Within PBE, zinc blende copper(I) bromide is found to have a bulk elastic modulus of 43 GPa. Experiment gives it a bulk modulus of 36.6 GPa (powder, high-pressure neutron diffraction).
W5Ge3 (P63/mcm) was studied in PBEsol, where its bulk elastic modulus equals 253 GPa.
Nb2AsP (P1) was studied in PET-MAD-S 1.6 (machine-learned potential), where its bulk elastic modulus equals 162 GPa.
Within PBE, alpha-magnesium is found to have a bulk elastic modulus of 37 GPa. When it is measured, the bulk modulus is 35.6 GPa (experimental value quoted from the AIP Handbook).
Within GFN1-xTB (tight binding), PtCo3Si4 (R3) is found to have a bulk elastic modulus of 146 GPa.
Ga8P5As3 (Pm) was studied in PET-OMat-S (machine-learned potential), where its bulk elastic modulus equals 68 GPa.
Within PET-OMat-S+D3(BJ) (machine-learned potential), CdRb₄AsP (R3m, no. 160) is found to have a bulk elastic modulus of 14 GPa.
In3GaAsSb3 (Pmm2) was studied in PET-MAD-S 1.6 (machine-learned potential), where its bulk elastic modulus equals 47 GPa.
Within PET-OMat-S (machine-learned potential), tin carbide (SnC) (F4̄3m, no. 216) (on the lattice of TiC) is found to have a bulk elastic modulus of 296 GPa.
Within PBE+D3(BJ), rock salt potassium iodide is found to have a bulk elastic modulus of 13 GPa. Experiment gives it a bulk modulus of 11.76 GPa (adiabatic).
Within MACE-MPA-0 (machine-learned potential), TlYSSe (R3m, no. 160) is found to have a bulk elastic modulus of 36 GPa.
Within r2SCAN+rVV10, PtZrSe₄ (P2/m, no. 10) is found to have a bulk elastic modulus of 35 GPa.
Within PET-OMAD-S+D3(BJ) (machine-learned potential), Ga₃In₂P₃As₂ (Cm, no. 8) is found to have a bulk elastic modulus of 72 GPa.
Within PBEsol, BiCdCaF (P4/nmm, no. 129) is found to have a bulk elastic modulus of 47 GPa.
Within LDA, wurtzite InAs (P63mc) is found to have a bulk elastic modulus of 59 GPa. In experiments on InAs (zincblende, F-43m), the bulk modulus is 60 GPa.
Within SevenNet-l3i5 (machine-learned potential), NbLiOH₃ (P1̄, no. 2) is found to have a bulk elastic modulus of 60 GPa.
AlYSc₂O₆ (R3, no. 146) was studied in MACE-MPA-0 (machine-learned potential), where its bulk elastic modulus equals 169 GPa.
Within PBE, ZnHg₂S₃ (P3m1, no. 156) (on the lattice of Cd2ZnS3) (remark: doubtful: the k-mesh, or the interpolation on it, may be too coarse) is found to have a bulk elastic modulus of 60 GPa.
BiK₆As (P4/mmm, no. 123) was studied in PBE, where its bulk elastic modulus equals 13 GPa.
Within MACE-MPA-0 (machine-learned potential), titanium dioxide (TiO₂) (P4₂/mnm, no. 136) (on the lattice of ZrO2) is found to have a bulk elastic modulus of 34 GPa. Experiment gives unstrained TiO2 (rutile, P42/mnm) a bulk modulus of 217.1 GPa (isotropic polycrystalline average).
CsCl-type RuHf was studied in AM05, where its bulk elastic modulus equals 217 GPa.
Hf2GeSiO8 (I-4) was studied in MACE-MPA-0 (machine-learned potential), where its bulk elastic modulus equals 223 GPa.
Within LDA, zinc blende aluminum phosphide (F4̄3m, no. 216) is found to have a bulk elastic modulus of 90 GPa. In the lab, AlP (F-43m) shows a bulk modulus of 95 GPa.
In₃PAsSb (Cm, no. 8) was studied in PET-OMat-S (machine-learned potential), where its bulk elastic modulus equals 45 GPa.